compound & space group & case & theory & remark & largest spin moment on one atom [μB] & experimental value \\
\hline
FeBiO3 & R3c & -1.5% biaxial strain parallel to (0001) & PBE+U & not the ground state & 4.464 & unstrained FeBiO3 (R3c): ordered moment 3.75 μB (for Fe) \\
W3MnCs2O12 & R-3m & - & PBE+U & - & 3.010 & - \\
EuB6 & Pm-3m & - & GGA-PBEsol & - & 6.633 & - \\
Al2Cr2Bi2O9 & Pbam & - & PBE+U & - & 2.900 & - \\
VMn4CdO8 & C2 & - & r²SCAN & - & 4.530 & - \\
LiPbCrF6 & P-31c & - & PBE+U & - & 2.910 & - \\
WV2O6 & P42/mnm & - & r²SCAN & - & 1.840 & ordered moment 0.9 μB (for V, neutron powder diffraction) \\
Fe4TiLi3O8 & P-1 & - & PBE+U & - & 4.230 & - \\
NiV3Cd2O8 & P-1 & - & PBE+U & - & 1.900 & - \\
MgMnSSe & - & isolated sheet & LDA & not the ground state & 4.673 & - \\
Y3BiMn4O14 & R-3m & - & PBE+U & - & 3.220 & - \\
Rh3Cr2Ca2C4 & Fmmm & - & GGA-PBE & - & 0.000 & - \\
Mn3LaB4O12 & R32 & - & PBE+U & - & 4.120 & - \\
NiMgO2 & R-3m & +2.4% biaxial strain parallel to (0001) & mBJ & - & 1.771 & - \\
Ba2In2MnO6 & I4/mmm & - & GGA-PBEsol & - & 3.594 & - \\
CrGaO3 & R3c & at the lattice parameters of InCrO3 & PBE+U & - & 3.068 & - \\